Relaxed structures from a DFT study of interstitial Ni in Bi2Se3 (R-3m)

They can include metastable forms and reference structures, such as a clean host or a free molecule. Learned potentials proposed many of the starting structures, and made any amorphous part.

A periodic cell (Bi38NiSe57, charge +1, atomic moments summing to 0.9 μB), relaxed in r2SCAN+rVV10 with forces of up to 0.17 eV/Å left:
96
Lattice="-4.1447 9.5717 -9.76 -14.5063 3.5894 0 -4.1447 11.9646 9.76" pbc="T T T"
Bi -12.456 11.949 -7.861
Bi -16.584 11.967 -7.853
Bi -8.28 11.963 -7.827
Se -4.142 7.177 -6.31
Se -14.514 10.765 -6.311
Se -10.358 10.775 -6.313
Se -6.211 10.766 -6.313
Se -12.438 14.343 -6.318
Se -8.281 14.346 -6.296
Se -16.577 14.353 -6.306
Ni -12.401 6.999 -4.049
Se -10.306 6.036 -3.519
Se -6.206 5.976 -3.468
Se -12.425 9.496 -3.49
Se -16.573 9.588 -3.478
Se -8.27 9.582 -3.465
Se -4.135 9.575 -3.491
Se -14.494 13.165 -3.478
Se -10.354 13.166 -3.475
Se -6.205 13.162 -3.483
Se -16.576 16.748 -3.484
Se -12.432 16.737 -3.49
Se -8.283 16.748 -3.49
Bi -12.437 19.12 -1.957
Bi -8.289 19.146 -1.957
Bi -8.213 4.76 -1.868
Bi -4.124 4.79 -1.946
Bi -14.527 8.406 -1.878
Bi -10.295 8.404 -1.873
Bi -6.184 8.384 -1.934
Bi -16.569 11.972 -1.947
Bi -12.414 11.993 -1.924
Bi -8.264 11.975 -1.932
Bi -18.639 15.557 -1.939
Bi -14.499 15.558 -1.942
Bi -10.338 15.559 -1.939
Bi -6.201 15.555 -1.945
Bi -16.574 19.144 -1.94
Se -10.374 3.591 -0.039
Se -6.227 3.59 -0.036
Se -2.073 3.581 -0.013
Se -12.431 7.159 -0.024
Se -8.27 7.176 -0.004
Se -4.137 7.167 -0.012
Se -14.5 10.766 -0.016
Se -10.354 10.766 -0.013
Se -6.208 10.764 -0.008
Se -16.572 14.344 -0.01
Se -12.428 14.338 -0.03
Se -8.281 14.358 -0.012
Se -18.647 17.942 -0.019
Se -14.5 17.955 -0.018
Se -10.362 17.952 -0.024
Se -20.721 21.535 -0.014
Se -16.577 21.532 -0.022
Se -12.412 21.543 -0.036
Bi -14.495 5.982 1.901
Bi -10.371 5.973 1.901
Bi -6.217 5.973 1.926
Bi -12.431 9.547 1.905
Bi -4.152 9.546 1.909
Bi -16.578 9.566 1.916
Bi -8.286 9.568 1.922
Bi -14.5 13.14 1.925
Bi -6.218 13.149 1.898
Bi -10.356 13.155 1.919
Bi -16.59 16.657 1.865
Bi -12.441 16.736 1.89
Bi -8.313 16.739 1.898
Bi -10.34 20.327 1.903
Bi -18.732 20.36 1.869
Bi -14.46 20.358 1.895
Se -18.647 15.535 3.45
Se -14.496 15.539 3.443
Se -10.366 15.545 3.449
Se -6.235 15.557 3.444
Se -16.587 19.113 3.367
Se -12.419 19.143 3.438
Se -14.499 8.366 3.452
Se -10.356 8.362 3.45
Se -6.212 8.365 3.464
Se -12.422 11.946 3.453
Se -16.571 11.95 3.458
Se -8.279 11.963 3.456
Se -18.682 18.031 6.213
Se -14.501 10.763 6.269
Se -10.364 10.755 6.261
Se -6.219 10.776 6.28
Se -16.575 14.338 6.254
Se -8.282 14.343 6.285
Se -12.423 14.366 6.286
Bi -10.365 13.143 7.801
Bi -14.49 13.157 7.813
Bi -16.568 16.731 7.772
Bi -6.252 13.137 7.868
Se -18.634 15.557 9.727

A periodic cell (Bi38NiSe57, charge +1, atomic moments summing to 1 μB), relaxed in r2SCAN+rVV10:
96
Lattice="-4.1447 9.5717 -9.76 -14.5063 3.5894 0 -4.1447 11.9646 9.76" pbc="T T T"
Bi -6.209 8.378 -7.797
Bi -16.59 11.964 -7.842
Bi -12.444 11.95 -7.84
Bi -8.293 11.977 -7.806
Se -4.13 7.168 -6.279
Se -14.513 10.763 -6.3
Se -10.367 10.776 -6.276
Se -6.201 10.783 -6.281
Se -12.426 14.346 -6.289
Se -16.572 14.361 -6.299
Se -8.296 14.387 -6.299
Se -10.377 5.966 -3.479
Se -6.212 5.973 -3.486
Se -16.572 9.575 -3.461
Se -12.448 9.582 -3.481
Se -8.291 9.576 -3.49
Se -4.125 9.568 -3.482
Se -14.518 13.193 -3.471
Se -10.365 13.195 -3.478
Se -6.212 13.177 -3.483
Se -16.576 16.757 -3.485
Se -8.267 16.754 -3.468
Se -12.433 16.902 -3.471
Bi -8.286 4.772 -1.955
Bi -10.369 8.372 -1.964
Bi -6.206 8.371 -1.965
Bi -12.438 11.989 -1.951
Bi -8.287 11.982 -1.957
Bi -18.646 15.557 -1.951
Bi -12.436 4.787 -1.907
Bi -4.135 4.799 -1.921
Bi -14.494 8.375 -1.917
Bi -16.567 11.964 -1.917
Bi -14.523 15.582 -1.93
Bi -10.32 15.585 -1.924
Bi -6.201 15.56 -1.909
Bi -16.562 19.139 -1.927
Bi -8.287 19.149 -1.932
Bi -12.416 19.161 -1.706
Se -8.291 7.138 -0.051
Se -10.358 3.616 0.018
Se -6.217 3.588 -0.001
Se -2.075 3.562 -0.019
Se -12.42 7.183 0
Se -4.149 7.19 -0.01
Se -14.479 10.759 0.008
Se -10.395 10.782 -0.046
Se -6.196 10.783 -0.039
Se -16.579 14.374 -0.008
Se -12.412 14.353 0.017
Se -8.311 14.362 -0.018
Se -18.651 17.93 0.007
Se -14.527 17.93 0.037
Se -10.328 17.932 0.045
Se -20.751 21.545 -0.008
Se -16.574 21.525 0.008
Se -8.304 21.532 0
Se -12.431 21.575 0.05
Bi -8.308 9.553 1.703
Bi -14.504 5.981 1.906
Bi -10.352 5.975 1.937
Bi -6.247 5.969 1.917
Bi -16.589 9.57 1.899
Bi -12.437 9.566 1.931
Bi -4.161 9.575 1.926
Bi -10.402 13.129 1.924
Bi -6.201 13.131 1.927
Bi -14.523 13.156 1.909
Bi -18.662 20.339 1.916
Bi -16.584 16.747 1.951
Bi -12.436 16.734 1.956
Bi -8.285 16.725 1.951
Bi -14.518 20.342 1.963
Se -14.509 8.378 3.453
Se -10.237 8.446 3.497
Se -6.335 8.436 3.46
Se -8.29 11.81 3.47
Se -16.59 11.96 3.452
Se -12.457 11.962 3.467
Se -18.654 15.547 3.483
Se -14.512 15.538 3.483
Se -10.36 15.519 3.477
Se -6.204 15.52 3.469
Se -16.598 19.146 3.482
Se -12.433 19.139 3.489
Ni -8.292 9.567 4.877
Se -10.243 10.704 6.298
Se -6.342 10.695 6.262
Se -14.495 10.773 6.308
Se -12.428 14.327 6.298
Se -16.576 14.355 6.306
Se -8.296 14.368 6.288
Se -18.658 17.943 6.299
Bi -10.331 13.172 7.84
Bi -6.227 13.166 7.822
Bi -14.496 13.162 7.861

A periodic cell (Bi20NiSe30, charge +1, atomic moments summing to 0.9 μB), relaxed in r2SCAN+rVV10 with forces of up to 0.18 eV/Å left:
51
Lattice="-10.3616 3.5894 0 -4.1447 -4.7858 -9.76 -6.217 -5.9823 9.76" pbc="T T T"
Se -4.145 -4.78 -9.738
Bi -12.426 -2.421 -7.823
Bi -8.277 -2.412 -7.836
Se -14.498 -3.599 -6.274
Se -10.346 -3.598 -6.268
Se -6.206 -3.612 -6.273
Se -12.431 -0.037 -6.255
Se -16.569 -4.799 -3.468
Se -12.441 -4.798 -3.47
Se -8.293 -4.808 -3.507
Se -14.532 -1.251 -3.484
Se -10.343 -1.196 -3.479
Se -6.196 -1.213 -3.489
Bi -18.638 -5.976 -1.922
Bi -10.366 -5.987 -1.917
Bi -6.255 -5.983 -1.949
Bi -4.151 -2.459 -1.932
Bi -12.411 -2.382 -1.941
Bi -8.286 -2.427 -1.949
Bi -10.265 1.148 -1.854
Bi -14.486 -5.891 -1.838
Se -16.57 -7.19 0.006
Se -12.42 -7.186 -0.001
Se -8.298 -7.196 0.014
Se -14.502 -3.65 -0.019
Se -10.365 -3.606 -0.001
Se -6.22 -3.593 -0.011
Se -12.431 -0.023 0.002
Se -8.324 -0.006 -0.031
Se -4.118 -0.006 -0.025
Bi -10.338 -8.459 1.927
Bi -12.492 -4.757 1.91
Bi -8.211 -4.753 1.888
Bi -10.363 -1.221 1.938
Bi -6.176 -1.192 1.938
Bi -2.043 -1.205 1.914
Bi -16.591 -4.808 1.95
Bi -14.5 -1.165 1.956
Se -10.329 -5.937 3.412
Se -14.507 -5.987 3.484
Se -6.198 -5.974 3.49
Se -12.452 -2.374 3.487
Se -8.266 -2.381 3.478
Se -4.147 -2.39 3.492
Ni -9.789 -5.797 5.655
Se -8.319 -7.432 6.153
Se -10.45 -3.628 6.206
Se -14.51 -3.617 6.3
Se -6.185 -3.589 6.253
Bi -8.27 -4.746 7.741
Bi -12.44 -4.793 7.861

A periodic cell (Bi20NiSe30, charge +2, atomic moments summing to 1.8 μB), relaxed in r2SCAN+rVV10:
51
Lattice="-10.3616 3.5894 0 -4.1447 -4.7858 -9.76 -6.217 -5.9823 9.76" pbc="T T T"
Se -14.456 -1.193 -9.67
Bi -12.395 -2.44 -7.801
Bi -8.269 -2.388 -7.78
Se -6.198 -3.559 -6.251
Se -14.486 -3.608 -6.25
Se -10.326 -3.604 -6.242
Se -12.404 -0.029 -6.248
Se -16.569 -4.815 -3.48
Se -12.463 -4.752 -3.502
Se -8.307 -4.812 -3.505
Se -14.537 -1.178 -3.51
Se -10.38 -1.171 -3.503
Se -6.235 -1.193 -3.506
Bi -10.421 -5.956 -1.959
Bi -6.236 -5.982 -1.971
Bi -8.326 -2.391 -1.972
Bi -4.185 -2.36 -1.979
Bi -12.47 -2.342 -1.953
Bi -18.609 -6.037 -1.932
Bi -14.463 -5.954 -1.924
Bi -10.305 1.206 -1.947
Se -8.302 -7.229 -0.059
Se -10.411 -3.589 -0.079
Se -6.158 -3.541 -0.083
Se -8.284 0.013 -0.052
Se -16.6 -7.143 0.012
Se -14.482 -3.621 -0.003
Se -12.419 -7.126 0.066
Se -12.438 -0.009 0.059
Se -4.202 -0.045 0.091
Bi -8.295 -4.789 1.646
Bi -16.619 -4.811 1.933
Bi -12.47 -4.727 1.938
Bi -14.508 -1.138 1.919
Bi -10.298 -8.398 1.969
Bi -10.415 -1.199 1.956
Bi -6.174 -1.225 1.989
Bi -2.033 -1.195 1.977
Se -14.519 -5.951 3.485
Se -10.204 -5.87 3.461
Se -6.365 -5.874 3.467
Se -8.317 -2.558 3.477
Se -4.125 -2.391 3.516
Se -12.46 -2.344 3.496
Ni -8.285 -4.787 4.885
Se -8.258 -7.009 6.289
Se -10.21 -3.695 6.299
Se -6.371 -3.698 6.307
Se -14.477 -3.636 6.269
Bi -12.429 -4.837 7.849
Bi -8.281 -4.78 8.122

A periodic cell (Bi20NiSe30, charge +4), relaxed in HSE06:
51
Lattice="-10.3616 3.5894 0 -4.1447 -4.7858 -9.76 -6.217 -5.9823 9.76" pbc="T T T"
Bi -8.373 -2.316 -7.859
Bi -12.505 -2.418 -7.839
Se -14.458 -3.639 -6.277
Se -10.378 -3.522 -6.317
Se -5.922 -3.379 -6.301
Se -12.672 0.205 -6.263
Ni -4.143 -2.374 -4.892
Se -16.636 -4.741 -3.528
Se -12.437 -4.733 -3.507
Se -8.334 -4.732 -3.514
Se -5.97 -1.366 -3.524
Se -10.308 -1.237 -3.47
Se -14.466 -0.869 -3.541
Bi -6.324 -5.919 -2.07
Bi -18.704 -5.962 -2.008
Bi -10.429 -5.981 -1.987
Bi -14.553 -5.899 -1.997
Bi -12.324 -2.369 -1.991
Bi -8.286 -2.447 -1.907
Bi -10.268 1.159 -1.922
Bi -4.149 -2.371 -1.607
Se -10.365 -3.511 -0.192
Se -12.489 -7.196 -0.148
Se -8.161 -7.085 -0.145
Se -10.374 3.548 -0.074
Se -16.509 -7.261 -0.027
Se -8.351 0.119 0.003
Se -6.34 -3.648 0.124
Se -12.371 0.056 0.126
Se -4.123 0.081 0.051
Se -14.493 -3.63 0.169
Bi -10.349 -8.359 1.582
Bi -16.577 -4.693 1.885
Bi -12.537 -4.774 1.969
Bi -8.171 -4.809 2.044
Bi -14.43 -1.16 1.964
Bi -10.306 -1.24 1.972
Bi -6.158 -1.178 1.985
Bi -1.972 -1.234 1.953
Se -14.553 -5.902 3.447
Se -10.395 -6.276 3.521
Se -6.165 -5.998 3.491
Se -12.422 -2.409 3.483
Se -8.224 -2.399 3.505
Se -4.101 -2.327 3.484
Se -8.578 -7.353 6.278
Se -14.484 -3.617 6.293
Se -6.252 -3.616 6.251
Se -10.401 -3.502 6.256
Bi -12.358 -4.72 7.815
Bi -8.38 -4.712 7.785

A periodic cell (Bi20NiSe30, charge +4), relaxed in HSE06:
51
Lattice="-10.3616 3.5894 0 -4.1447 -4.7858 -9.76 -6.217 -5.9823 9.76" pbc="T T T"
Bi -12.486 -2.421 -7.852
Bi -8.349 -2.312 -7.849
Se -6.062 -3.453 -6.36
Se -12.63 0.129 -6.351
Se -14.483 -3.613 -6.28
Se -10.376 -3.53 -6.308
Ni -4.142 -2.373 -4.892
Se -8.295 -4.753 -3.504
Se -16.614 -4.731 -3.518
Se -12.453 -4.723 -3.5
Se -10.314 -1.235 -3.481
Se -6.013 -1.289 -3.432
Se -14.488 -0.996 -3.448
Bi -18.672 -5.956 -1.993
Bi -10.402 -5.953 -1.993
Bi -14.544 -5.904 -1.983
Bi -6.261 -5.916 -1.996
Bi -12.352 -2.351 -1.96
Bi -8.279 -2.444 -1.911
Bi -10.295 1.153 -1.935
Bi -4.123 -2.363 -1.644
Se -12.487 -7.156 -0.117
Se -8.245 -7.118 -0.101
Se -10.343 -3.554 -0.1
Se -16.547 -7.206 -0.018
Se -8.313 0.065 -0.005
Se -14.516 -3.587 0.078
Se -6.253 -3.614 0.079
Se -12.374 0.015 0.093
Se -4.125 0.067 0.055
Bi -10.374 -8.365 1.621
Bi -12.506 -4.79 1.938
Bi -16.584 -4.698 1.888
Bi -8.238 -4.814 1.973
Bi -14.456 -1.187 1.97
Bi -10.318 -1.237 1.958
Bi -6.187 -1.183 1.97
Bi -2.017 -1.22 1.956
Se -10.372 -6.145 3.426
Se -6.203 -5.977 3.479
Se -14.545 -5.905 3.456
Se -12.407 -2.419 3.478
Se -8.246 -2.409 3.494
Se -4.126 -2.333 3.491
Se -6.228 -3.611 6.247
Se -8.438 -7.278 6.337
Se -14.484 -3.611 6.286
Se -10.376 -3.527 6.256
Bi -12.372 -4.718 7.829
Bi -8.339 -4.725 7.781
Se -16.591 -2.422 9.682

A periodic cell (Bi20NiSe30, charge +2, net moment 2 μB), relaxed in HSE06:
51
Lattice="-10.3616 3.5894 0 -4.1447 -4.7858 -9.76 -6.217 -5.9823 9.76" pbc="T T T"
Bi -12.474 -2.423 -7.85
Bi -8.334 -2.338 -7.839
Se -14.474 -3.628 -6.293
Se -10.371 -3.557 -6.319
Se -6.044 -3.481 -6.348
Se -12.587 0.103 -6.346
Ni -4.146 -2.397 -4.886
Se -16.616 -4.766 -3.484
Se -12.445 -4.758 -3.463
Se -8.312 -4.789 -3.481
Se -10.325 -1.254 -3.448
Se -6.058 -1.3 -3.42
Se -14.482 -1.021 -3.437
Bi -18.677 -5.985 -1.967
Bi -10.401 -5.983 -1.954
Bi -14.543 -5.933 -1.959
Bi -6.271 -5.946 -1.989
Bi -8.281 -2.46 -1.898
Bi -12.365 -2.38 -1.936
Bi -10.312 1.141 -1.929
Bi -4.135 -2.385 -1.636
Se -12.481 -7.181 -0.091
Se -8.223 -7.132 -0.087
Se -10.355 -3.575 -0.076
Se -10.372 3.533 -0.061
Se -16.549 -7.217 0.005
Se -8.311 0.037 -0.011
Se -14.506 -3.604 0.07
Se -6.275 -3.638 0.08
Se -12.378 0.001 0.083
Se -4.126 0.055 0.054
Bi -10.362 -8.383 1.628
Bi -12.492 -4.801 1.928
Bi -16.58 -4.722 1.89
Bi -14.456 -1.193 1.948
Bi -8.228 -4.823 1.98
Bi -10.321 -1.249 1.952
Bi -6.181 -1.195 1.959
Bi -2.001 -1.232 1.953
Se -10.378 -6.159 3.43
Se -14.535 -5.925 3.44
Se -6.185 -5.98 3.469
Se -12.418 -2.424 3.458
Se -8.243 -2.413 3.474
Se -4.115 -2.36 3.464
Se -8.454 -7.289 6.339
Se -14.49 -3.624 6.313
Se -10.383 -3.551 6.283
Se -6.241 -3.624 6.293
Bi -12.382 -4.754 7.843
Bi -8.357 -4.756 7.799

A periodic cell (Bi20NiSe30, charge +1, net moment 1 μB), relaxed in HSE06 with forces of up to 0.16 eV/Å left:
51
Lattice="-10.3616 3.5894 0 -4.1447 -4.7858 -9.76 -6.217 -5.9823 9.76" pbc="T T T"
Bi -12.427 -2.455 -7.901
Bi -8.294 -2.41 -7.845
Se -14.483 -3.586 -6.318
Se -10.357 -3.596 -6.319
Se -6.217 -3.582 -6.31
Se -12.436 0.013 -6.318
Se -16.599 -4.803 -3.467
Se -12.444 -4.791 -3.462
Se -8.292 -4.805 -3.464
Se -14.527 -1.223 -3.458
Se -10.355 -1.208 -3.463
Se -6.234 -1.219 -3.457
Bi -14.523 -5.977 -1.957
Bi -18.659 -5.972 -1.905
Bi -10.374 -5.976 -1.913
Bi -6.251 -5.991 -1.944
Bi -12.437 -2.393 -1.946
Bi -8.303 -2.41 -1.936
Bi -4.235 -2.433 -1.896
Bi -10.263 1.171 -1.916
Se -16.578 -7.194 -0.013
Se -12.439 -7.168 -0.006
Se -8.297 -7.185 -0.009
Se -14.481 -3.598 0.017
Se -10.359 -3.586 -0.004
Se -6.217 -3.603 -0.01
Se -12.457 -0.021 0.034
Se -8.272 0.006 0.004
Se -4.143 -0.009 -0.008
Se -10.361 3.584 -0.001
Bi -12.499 -4.739 1.838
Bi -14.417 -1.138 1.84
Bi -10.399 -8.401 1.872
Bi -16.555 -4.815 1.886
Bi -8.295 -4.755 1.919
Bi -10.34 -1.212 1.934
Bi -6.174 -1.205 1.932
Bi -2.045 -1.187 1.923
Se -14.494 -5.972 3.424
Se -6.217 -6.005 3.448
Se -12.431 -2.378 3.425
Se -4.115 -2.38 3.449
Se -10.359 -5.98 3.452
Se -8.266 -2.385 3.464
Ni -8.295 -7.126 4.061
Se -14.505 -3.614 6.308
Se -10.364 -3.588 6.285
Se -6.218 -3.588 6.309
Se -8.287 -7.19 6.451
Bi -12.405 -4.788 7.841
Bi -8.292 -4.704 7.857

A periodic cell (Bi20NiSe30), relaxed in HSE06 with forces of up to 0.13 eV/Å left:
51
Lattice="-10.3616 3.5894 0 -4.1447 -4.7858 -9.76 -6.217 -5.9823 9.76" pbc="T T T"
Bi -12.428 -2.441 -7.914
Bi -8.28 -2.398 -7.852
Se -14.484 -3.596 -6.341
Se -10.359 -3.597 -6.343
Se -6.211 -3.569 -6.303
Se -12.428 0 -6.173
Se -16.586 -4.797 -3.466
Se -12.45 -4.791 -3.453
Se -8.289 -4.787 -3.464
Se -14.521 -1.219 -3.458
Se -10.347 -1.227 -3.453
Se -6.245 -1.218 -3.44
Bi -10.347 1.218 -1.97
Bi -18.652 -5.961 -1.91
Bi -14.509 -5.988 -1.924
Bi -10.374 -5.985 -1.906
Bi -6.244 -5.983 -1.946
Bi -12.426 -2.408 -1.911
Bi -8.302 -2.413 -1.922
Bi -4.186 -2.417 -1.935
Se -8.298 -7.185 -0.05
Se -16.588 -7.179 -0.012
Se -12.427 -7.192 -0.035
Se -14.485 -3.598 0.023
Se -10.367 -3.601 -0.011
Se -6.181 -3.597 -0.033
Se -12.456 -0.015 0.03
Se -8.3 0.042 0.003
Se -4.132 -0.006 -0.015
Bi -12.497 -4.767 1.824
Bi -14.45 -1.156 1.832
Bi -10.342 -1.247 1.925
Bi -6.193 -1.226 1.913
Bi -2.039 -1.168 1.908
Bi -10.29 -8.334 2.011
Bi -16.65 -4.752 2.023
Bi -8.284 -4.898 2.054
Se -14.501 -5.97 3.433
Se -12.433 -2.4 3.411
Se -4.121 -2.376 3.427
Se -8.262 -2.399 3.469
Se -10.416 -5.96 3.588
Se -6.15 -5.978 3.592
Ni -8.305 -7.112 3.698
Se -8.285 -7.177 6.229
Se -14.501 -3.618 6.308
Se -10.373 -3.58 6.303
Se -6.22 -3.584 6.3
Bi -8.289 -4.773 7.816
Bi -12.424 -4.775 7.867
Se -16.577 -2.395 9.739

A periodic cell (Bi20NiSe30, charge +4), relaxed in DD-RSH-CAM:
51
Lattice="-10.3616 3.5894 0 -4.1447 -4.7858 -9.76 -6.217 -5.9823 9.76" pbc="T T T"
Bi -12.498 -2.389 -7.863
Bi -8.359 -2.281 -7.818
Se -12.576 0.116 -6.378
Se -14.499 -3.601 -6.272
Se -10.417 -3.505 -6.29
Se -6.082 -3.436 -6.33
Ni -4.141 -2.376 -4.903
Se -16.604 -4.731 -3.564
Se -8.301 -4.774 -3.528
Se -12.457 -4.745 -3.523
Se -10.292 -1.265 -3.472
Se -14.473 -1.019 -3.454
Se -6.044 -1.294 -3.419
Bi -18.644 -5.969 -2.019
Bi -10.39 -5.964 -2
Bi -14.533 -5.91 -2.009
Bi -6.254 -5.914 -2.032
Bi -10.289 1.137 -1.962
Bi -8.276 -2.465 -1.893
Bi -12.352 -2.388 -1.947
Bi -4.113 -2.371 -1.619
Se -12.508 -7.168 -0.128
Se -8.254 -7.145 -0.114
Se -10.332 -3.555 -0.069
Se -16.561 -7.212 -0.01
Se -8.303 0.044 -0.026
Se -14.478 -3.585 0.071
Se -6.229 -3.598 0.098
Se -12.355 0.033 0.108
Se -4.139 0.057 0.061
Bi -10.382 -8.349 1.601
Bi -12.509 -4.774 1.943
Bi -16.59 -4.682 1.872
Bi -8.245 -4.813 2.003
Bi -14.473 -1.185 1.987
Bi -10.34 -1.226 1.978
Bi -6.215 -1.151 1.986
Bi -2.026 -1.178 1.977
Se -10.363 -6.119 3.447
Se -6.196 -5.965 3.511
Se -14.551 -5.882 3.474
Se -12.404 -2.408 3.506
Se -8.272 -2.412 3.533
Se -4.146 -2.322 3.504
Se -14.457 -3.63 6.249
Se -6.228 -3.614 6.235
Se -10.372 -3.535 6.226
Se -8.412 -7.278 6.317
Bi -8.34 -4.751 7.764
Bi -12.372 -4.737 7.807
Se -6.239 -6.003 9.669

A periodic cell (Bi20NiSe30, charge +2, net moment 2 μB), relaxed in DD-RSH-CAM:
51
Lattice="-10.3616 3.5894 0 -4.1447 -4.7858 -9.76 -6.217 -5.9823 9.76" pbc="T T T"
Bi -12.476 -2.438 -7.857
Bi -8.347 -2.328 -7.837
Se -6.077 -3.493 -6.359
Se -12.561 0.08 -6.367
Se -14.474 -3.628 -6.263
Se -10.372 -3.554 -6.291
Ni -4.143 -2.396 -4.885
Se -16.618 -4.768 -3.515
Se -12.447 -4.758 -3.5
Se -8.305 -4.791 -3.508
Se -10.327 -1.256 -3.48
Se -6.082 -1.278 -3.401
Se -14.481 -1.055 -3.423
Bi -18.68 -5.986 -1.981
Bi -10.404 -5.986 -1.973
Bi -6.268 -5.956 -1.988
Bi -14.545 -5.928 -1.972
Bi -8.29 -2.463 -1.9
Bi -12.359 -2.389 -1.934
Bi -10.294 1.132 -1.93
Bi -4.13 -2.384 -1.616
Se -12.487 -7.171 -0.09
Se -8.232 -7.133 -0.083
Se -10.353 -3.587 -0.066
Se -10.374 3.53 -0.065
Se -16.557 -7.202 0.004
Se -8.302 0.021 -0.011
Se -14.508 -3.593 0.058
Se -6.267 -3.636 0.075
Se -12.373 -0.007 0.085
Se -4.124 0.057 0.057
Bi -10.37 -8.387 1.607
Bi -12.504 -4.792 1.926
Bi -16.568 -4.713 1.893
Bi -8.228 -4.813 1.981
Bi -14.46 -1.198 1.966
Bi -10.31 -1.249 1.964
Bi -6.185 -1.194 1.973
Bi -1.998 -1.234 1.956
Se -10.379 -6.126 3.415
Se -6.196 -5.978 3.506
Se -14.535 -5.925 3.475
Se -12.41 -2.42 3.49
Se -8.244 -2.414 3.511
Se -4.11 -2.358 3.492
Se -14.487 -3.623 6.281
Se -10.389 -3.553 6.26
Se -6.241 -3.626 6.255
Se -8.421 -7.276 6.352
Bi -12.39 -4.745 7.85
Bi -8.351 -4.748 7.797

A periodic cell (Bi20NiSe30, charge +1, net moment 1 μB), relaxed in DD-RSH-CAM with forces of up to 0.18 eV/Å left:
51
Lattice="-10.3616 3.5894 0 -4.1447 -4.7858 -9.76 -6.217 -5.9823 9.76" pbc="T T T"
Bi -12.424 -2.461 -7.899
Bi -8.296 -2.408 -7.833
Se -14.482 -3.585 -6.298
Se -10.357 -3.594 -6.294
Se -6.215 -3.579 -6.291
Se -12.435 -0.007 -6.324
Se -16.6 -4.803 -3.493
Se -12.445 -4.791 -3.487
Se -8.294 -4.807 -3.489
Se -14.525 -1.217 -3.48
Se -10.357 -1.205 -3.489
Se -6.229 -1.221 -3.477
Bi -14.525 -5.976 -1.97
Bi -6.25 -5.991 -1.956
Bi -12.436 -2.391 -1.96
Bi -8.305 -2.411 -1.95
Bi -18.656 -5.973 -1.917
Bi -10.375 -5.975 -1.924
Bi -4.242 -2.437 -1.883
Bi -10.249 1.159 -1.901
Se -16.576 -7.197 -0.018
Se -12.443 -7.154 0
Se -8.298 -7.184 -0.014
Se -14.486 -3.592 0.006
Se -10.364 -3.581 -0.009
Se -6.227 -3.606 -0.005
Se -12.447 -0.018 0.031
Se -8.258 -0.011 0.009
Se -4.147 -0.007 -0.001
Se -10.359 3.582 0
Bi -12.497 -4.735 1.845
Bi -14.419 -1.143 1.846
Bi -10.406 -8.403 1.863
Bi -16.547 -4.819 1.874
Bi -8.298 -4.743 1.905
Bi -10.34 -1.212 1.944
Bi -6.174 -1.207 1.947
Bi -2.048 -1.19 1.934
Se -14.495 -5.967 3.445
Se -10.371 -5.967 3.446
Se -6.206 -5.991 3.437
Se -12.433 -2.377 3.449
Se -8.268 -2.388 3.486
Se -4.114 -2.386 3.474
Ni -8.298 -7.136 4.087
Se -14.508 -3.614 6.287
Se -10.362 -3.591 6.265
Se -6.219 -3.592 6.292
Se -8.283 -7.191 6.515
Bi -12.407 -4.789 7.829
Bi -8.295 -4.691 7.872

A periodic cell (Bi20NiSe30), relaxed in DD-RSH-CAM with forces of up to 0.19 eV/Å left:
51
Lattice="-10.3616 3.5894 0 -4.1447 -4.7858 -9.76 -6.217 -5.9823 9.76" pbc="T T T"
Bi -12.427 -2.422 -7.887
Bi -8.282 -2.399 -7.846
Se -14.487 -3.59 -6.331
Se -10.356 -3.594 -6.329
Se -6.206 -3.57 -6.311
Se -12.435 0.009 -6.189
Se -16.584 -4.8 -3.468
Se -12.449 -4.793 -3.459
Se -8.289 -4.79 -3.468
Se -14.513 -1.221 -3.464
Se -10.358 -1.22 -3.455
Se -6.237 -1.216 -3.451
Bi -10.356 1.209 -1.951
Bi -18.654 -5.971 -1.919
Bi -14.512 -5.988 -1.93
Bi -10.363 -5.983 -1.921
Bi -6.24 -5.989 -1.94
Bi -12.434 -2.405 -1.918
Bi -8.298 -2.405 -1.922
Bi -4.169 -2.408 -1.938
Se -10.358 -10.757 -0.006
Se -16.584 -7.166 -0.001
Se -12.421 -7.198 -0.026
Se -8.291 -7.187 -0.045
Se -14.5 -3.602 0.025
Se -10.353 -3.604 -0.004
Se -6.2 -3.6 -0.022
Se -12.454 -0.014 0.024
Se -8.298 0.036 0.001
Se -4.132 -0.005 -0.012
Bi -12.466 -4.779 1.859
Bi -14.477 -1.177 1.869
Bi -10.352 -1.23 1.925
Bi -6.194 -1.214 1.914
Bi -2.05 -1.183 1.91
Bi -10.305 -8.348 1.979
Bi -8.278 -4.859 2.006
Bi -16.636 -4.762 1.998
Se -14.498 -5.969 3.434
Se -12.432 -2.393 3.426
Se -4.124 -2.377 3.439
Se -8.266 -2.395 3.458
Se -10.385 -5.956 3.569
Se -6.18 -5.969 3.586
Ni -8.3 -7.135 3.748
Se -8.289 -7.185 6.213
Se -14.507 -3.62 6.301
Se -10.37 -3.589 6.295
Se -6.221 -3.594 6.288
Bi -8.289 -4.778 7.818
Bi -12.427 -4.777 7.856
